Computed values

Task: estimate the HSE06 result for monoclinic Li3TaO4 (lithium orthotantalate) [C2/m].
Answer: lattice constant a 9.875 Å, lattice constant b 3.044 Å, lattice constant c 5.117 Å, density 5.891 g/cm³, mean distance to the nearest neighbour 1.979 Å and β of the conventional cell 103.1 °

Q: What does PET-MAD-S 1.6 (machine-learned potential) give for Cu3ScAl2O6 [C2/m]?
A: The bulk modulus is 167 GPa.

Q: What does sX-LDA give for Sc2O2S [P-3m1] (+3% biaxial strain in the (0001) plane, other dimensions held)?
A: The computed smallest direct gap is 3.465 eV.

Q: What does GGA-PBEsol give for rhombohedral AgScSSe [R3m]?
A: The elastic constant C13 is 60.81 GPa, the elastic constant C33 is 145.8 GPa, the elastic constant C44 is 13.31 GPa, the Poisson's ratio (Hill average) is 0.372, the longitudinal speed of sound in a polycrystal is 4.448 km/s and the transverse speed of sound in a polycrystal is 2.010 km/s.

Task: estimate the HSE06 result for GaAl2BN4 [I-4] (-3% biaxial strain in the (001) plane, other dimensions held).
Answer: computed band gap 4.46 eV

Q: What does GGA-PBEsol give for cubic perovskite YbCsCl3 (uniaxial strain ε = +0.8% along [110])?
A: The density is 4.605 g/cm³ and the mean transverse strain is -0.244 %.

Q: What does HSE06 give for tetragonal Al2CuLiSe4 [I-4] (remark: without LO-TO splitting)?
A: The top optical phonon is 382 cm-1.

Q: What does r²SCAN0 give for tetragonal Rb2NaKSe2 [P4mm]?
A: The computed smallest direct gap is 3.238 eV and the median energy of the optical transitions is 6.970 eV.

Task: estimate the PBE0 result for wurtzite cadmium(II) oxide [P63mc] (uniaxial strain ε = +2% along [1-100]).
Answer: computed band gap 1.75 eV
As measured, unstrained CdO (Fm-3m) has an optical gap of 2.1 eV (mostly optical gaps, may exceed electronic gap).

Q: What does PBEsol+D3 give for monoclinic N2S3O [Cc]?
A: The computed band gap is 1.98 eV.

Task: estimate the GGA-PBEsol result for trigonal AlB2N3 [P3m1] (+1% (11-20) biaxial strain).
Answer: energy relative to the unstrained cell 3.135 meV/atom and mean in-plane stress, positive in tension 6.826 GPa

Task: estimate the HSE06 result for orthorhombic GaAl3Rb4Si2Ge2 [Imm2] (remark: doubtful).
Answer: mean electron mass 0.26 m_e

Task: estimate the MACE-MPA-0 (machine-learned potential) result for monoclinic Pb2GeSiS8 [C2/m].
Answer: energy of formation 0.01 eV/atom

Q: What does PET-OMat-S (machine-learned potential) give for monoclinic Sn4AsI2Br3 [C2/m]?
A: The shear modulus (Hill average) is 8.64 GPa, the Young's modulus (Hill average) is 21.66 GPa, the highest zone-centre vibration of the computed cell is 153.3 cm⁻¹, the energy of mixing from Sn4AsI5 and Sn4AsBr5 in the C2/m structure is 2.950 meV/atom, the Poisson's ratio (Hill average) is 0.253 and the longitudinal speed of sound in a polycrystal is 2.342 km/s.

Task: estimate the r²SCAN result for monoclinic Sr2Ba3N2S2 [Cm].
Answer: highest zone-centre vibration of the computed cell 350.1 cm⁻¹ and energy of mixing from Sr5N2S2 and Ba5N2S2 in the C2/m structure 16.35 meV/atom

Task: estimate the HSE06 result for SnBr2 [C2/m] (+0.75% uniaxial strain along [100]).
Answer: computed band gap 2.49 eV
In experiments on unstrained SnBr2 (Pnma), the band gap is 3.5 eV (single crystal, 300 K, optical absorption).

Q: What does GGA-PBEsol give for tetragonal Zr3HfP2 [I4mm] (with the lattice vectors of HfTi3P2)?
A: The resistivity times mean free path, ρλ (along c) is 12.88 10⁻¹⁶ Ω m².

Q: What does GGA-PBEsol give for tetragonal SnHgLi2Te4 [I-42m] (remark: without LO-TO splitting)?
A: The top optical phonon is 347 cm-1.

Q: What does GGA-PBEsol give for RhPt2Zn4 [I4/mmm] (remark: doubtful)?
A: The density of states within about 0.2 eV of the Fermi level is 0.320 states/eV per atom.

Task: estimate the PET-OMat-S (machine-learned potential) result for LiBaSb [P63/mmc].
Answer: volume 32.4 Å³/atom
Experimentally, it has a volume of 31.22 Å³/atom (293 K, diffraction).

Q: What does r²SCAN give for tetragonal Hf4GeSi [I422]?
A: The phonon-limited resistivity at 300 K is 24.0 μΩ cm.

Task: estimate the GGA-PBEsol result for monoclinic LaCa4B3O10 [Cm] (under 2.5 GPa).
Answer: computed band gap 4.44 eV

Q: What does r²SCAN give for Fr2MgZnI6 [P-3m1]?
A: The energy of formation is -1.40 eV/atom.

Task: estimate the HSE06 result for tetragonal ZrTi4 [I4/m].
Answer: computed band gap 0.00 eV

Task: estimate the OFR2 result for trigonal Pt2SnSe6 [P-3m1] ((0001)-plane biaxial strain: +1.5%, cell clamped out of plane).
Answer: density of states within about 0.2 eV of the Fermi level 0.112 states/eV per atom

Q: What does EAM (force field) give for tetragonal CuW4 [I4/m]?
A: The shear modulus (Hill average) is 123.3 GPa, the Young's modulus (Hill average) is 313.7 GPa, the elastic constant C11 is 384.4 GPa, the elastic constant C12 is 141.6 GPa, the elastic constant C13 is 152.1 GPa and the elastic constant C33 is 403.0 GPa.

Task: estimate the WC result for hexagonal Sn2Rh3Ba [P6/mmm].
Answer: computed band gap 0.00 eV

Task: estimate the CHGNet 0.3.0 (machine-learned potential) result for TiAl3-type Pd3Ta (remark: without LO-TO splitting).
Answer: top optical phonon 142 cm-1

Task: estimate the HSE06 result for monoclinic Cd2Sn2As2BiSb [C2] (under 0.5 GPa) (remark: doubtful: the gap is so narrow that the bands may be crossed or inverted).
Answer: computed smallest direct gap 0.137 eV

Q: What does r²SCAN give for rhombohedral AlIn3Te6 [R3]?
A: The density of states within about 0.2 eV of the Fermi level is 0.111 states/eV per atom.

Q: What does PET-OMat-S (machine-learned potential) give for LaAl3 [Pmmn]?
A: The energy of formation is -0.41 eV/atom.
Measurements on LaAl3 (P63/mmc) find a formation enthalpy of -0.456 eV/atom (powder, direct calorimetry).

Task: estimate the GGA-PBEsol result for trigonal Ba3P2O2Te6 [P-3m1].
Answer: bulk modulus 26 GPa